{"formula": "K12SiTe3F10", "sg": "Cmmm", "xc": "HSE", "average volume per atom [Å³ per atom]": 24}
{"formula": "WCoNi2", "sg": "I4/mmm", "xc": "r²SCAN", "average volume per atom [Å³ per atom]": 12}
{"formula": "LaBiOS2", "sg": "R-3m", "xc": "r2SCAN+rVV10", "average volume per atom [Å³ per atom]": 23}
{"formula": "GeTe", "sg": "P63mc", "xc": "r2SCAN+rVV10", "average volume per atom [Å³ per atom]": 37, "lab value": "GeTe (Fm-3m): volume 27.27 Å³/atom (diffraction)"}
{"formula": "TaPd6Al", "sg": "P4/mmm", "xc": "r²SCAN", "average volume per atom [Å³ per atom]": 15}
{"formula": "CaSb2O4", "sg": "C2/m", "xc": "r²SCAN", "average volume per atom [Å³ per atom]": 17}
{"formula": "Y8C3", "sg": "R-3m", "xc": "r2SCAN+D4", "average volume per atom [Å³ per atom]": 25}
{"formula": "PbSn6GeTe8", "sg": "Fm-3m", "xc": "r2SCAN+rVV10", "average volume per atom [Å³ per atom]": 31}